Calculated properties

crystal	space group	system	functional	volume [Å³ per atom]	measured
V3Cu2	I4/mmm	-	HSE06	12.6	-
IrRh3Mg4	R-3m, #166	-	r²SCAN	14.8	-
PtSi2	Fm-3m, #225	-	TPSS	16.1	-
AlGa3P2Sb2	P3m1, #156	-	PBEsol	24.2	-
In3Ga2P2Bi3	C2, #5	-	PET-MAD-S 1.6 (machine-learned potential)	30.2	-
RhFe2	Fd-3m, #227	-	HSE06	13.2	-
Rh2Ni2Mg3In	Fmmm	-	MS-PBEl	14.7	-
Sn3GeTe4	Pm-3m, #221	-	SCAN+rVV10	30.0	-
Ga3Pd2La	P6/mmm, #191	-	BLYP	20.0	volume 18.29 Å³/atom (diffraction)
Mo8W2NbTa	P-1, #2	+2.4% biaxial strain in the (100) plane	r²SCAN	16.4	-
InAgZr	F-43m, #216	-	HSEsol	21.9	-
Al3In4As2Sb5	R3m, #160	+3% uniaxial strain along [0001]	MACE-MPA-0 (machine-learned potential)	31.9	-
AgZnAsO4	I-4	-	HSE06	15.2	-
PtPO2F6	Cmmm, #65	-	r2SCAN+rVV10	12.4	-
AlCuPt2	P4/mmm, #123	-	r2SCAN+SOC	13.7	-
V3NbTa	Cm, #8	-	PBEsol	14.9	-
HgMg5S3Se3	P3m1	-	SCAN	24.7	-
SrHOI	P63mc, #186	-	r²SCAN	22.8	-
In2AgCuS2Se2	P1, #1	-	PBEsol	23.8	-
PtBe5	F-43m, #216	-	MS0	8.7	-
RbKSe	F-43m, #216	-	BEEF-vdW	43.0	-
NiLaCa2Ba	P4/mmm, #123	-	HISS	38.2	-
PbMg2SeS2	C2/m, #12	-	r²SCAN	21.5	-
ZnTe	F-43m	at 6 GPa	AFQMC	25.8	ZnTe (F-43m) at ambient pressure: volume 28.22 Å³/atom (diffraction)
HfVCN	I-4m2, #119	-	PBEsol	10.4	-
YPdSi2	R-3m	-	MACE-MPA-0 (machine-learned potential)	18.1	-
B3P2Sb	Imm2, #44	+2.4% uniaxial strain along [100]	PET-OMat-S (machine-learned potential)	13.9	-
Au2Ti	I4/mmm, #139	-	LDA	16.1	volume 16.74 Å³/atom (diffraction)
Hf2Pb	I4/mmm	-	PBEsol	21.8	-
Sc3CoAl3SiGe	P-6	-	HSE06	16.5	-
Ga2ZnLu	P4/mmm, #123	-	PBEsol	17.2	-
Ag3Cu5	Cmmm	-	EAM (force field)	14.3	-